Calculated properties

| formula | symmetry | observed | theory | remark | calculated band gap [eV] |
|---|---|---|---|---|---|
| ordered GaTe$_{0.5}$Se$_{0.5}$ | R3m | GaTe0.5Se0.5 (alloy, monoclinic, C2/m): band gap 1.8 eV (nanostructure, photoluminescence) | r2SCAN+rVV10 | - | 0.9 |
| H6Si2C2O3 | P321 | - | HSE06 hybrid DFT | - | 6.7 |
| NdAgCl$_{4}$ | I4$_{1}$/a | - | r2SCAN+rVV10 | 4f levels left out | 3.7 |
| Li2VO3(OH) | P21 | - | r2SCAN+rVV10 | - | 4.1 |
| Mg2RuBr6 | P-31m | - | HSE06 hybrid DFT | - | 3.4 |
| CuAlHf2N4 | P3m1 | - | HSE06 hybrid DFT | - | 2.1 |
| zinc-blende AlP | F$\bar{4}$3m | band gap 2.45 eV (300 K) | HSE06 hybrid DFT | - | 2.3 |
| FeSbO$_{4}$ | P2/c | - | HSE06 hybrid DFT | - | 3.7 |
| GaAlO3 | R3c | GaAlO3 (alloy, R-3c): band gap 6.45 eV (film, XPS energy-loss onset) | DD-r2SCANH with spin-orbit coupling | - | 7.5 |
| Sr$_{5}$Ta$_{6}$O$_{20}$ | P$\bar{1}$ | - | HSE06 hybrid DFT | - | 4.3 |
| Na$_{2}$InGaTe$_{4}$ | I$\bar{4}$2m | - | r2SCAN+rVV10 | - | 0.7 |
| GdAg$_{24}$Rh$_{7}$F$_{48}$ | P$\bar{1}$ | - | HSE06 hybrid DFT | - | 2.8 |